Crystal & Space group & System & Theory & Remark & Result & lab value \\
\hline
rhombohedral ordered Sc0.6Al0.4N & R-3m & - & optB88-vdW & - & calculated smallest direct gap 1.559 eV & - \\
orthorhombic Al6Ru3Ti2Hf & Imm2 & - & HSE & - & calculated smallest direct gap 0.718 eV & - \\
BaSeBr & Immm & on the lattice of BaSBr & HSE03 & - & calculated smallest direct gap 2.537 eV & - \\
GaAl2N3 & Immm & -1.5% biaxial strain in the (010) plane & LDA & - & calculated smallest direct gap 3.107 eV & GaAl2N3 (alloy, P63mc): band gap = 4.87 eV (film, optical transmittance and reflectance) \\
triclinic Au2InAsTe4 & P1 & - & LDA+SOC & doubtful: the gap is so narrow that the bands may be crossed or inverted & calculated smallest direct gap 0.312 eV & - \\
rhombohedral CsIO3 & R3m & - & LDA & - & calculated smallest direct gap 3.067 eV & band gap = 4.2 eV (powder) \\
rhombohedral AlScMgO4 & R3m & - & HSE & - & calculated smallest direct gap 6.122 eV & - \\
triclinic VNIBr3 & P-1 & on the lattice of VNICl3 & mBEEF & - & calculated smallest direct gap 1.186 eV & - \\
LiHfRhPb & F-43m & - & HSE & - & calculated smallest direct gap 2.066 eV & - \\
monoclinic ordered Hf0.5Zr0.5S1.5Se0.5 & Pm & +2% uniaxial strain along [001] & LDA & - & calculated smallest direct gap 0.765 eV & - \\
MgSe & P42/mnm & - & optB88-vdW & - & calculated smallest direct gap 2.628 eV & MgSe (zinc blende, F-43m): band gap = 4.05 eV (300 K) \\
orthorhombic AgSbSe2 & Pnma & on the lattice of AgSbS2 & DD-r2SCANH & - & calculated smallest direct gap 1.518 eV & - \\
rhombohedral PbAs2S4 & R-3m & - & rVV10 & - & calculated smallest direct gap 0.704 eV & - \\
monoclinic ScNaSTe & Cc & - & HSE & - & calculated smallest direct gap 2.662 eV; hole mass (harmonic mean over directions) 0.531 m_e & - \\
monoclinic Cu3HgO2 & P2 & - & HSE12 & - & calculated smallest direct gap 0.870 eV & - \\
Lu2BiPO6 & R3m & - & DSH & - & calculated smallest direct gap 5.276 eV & - \\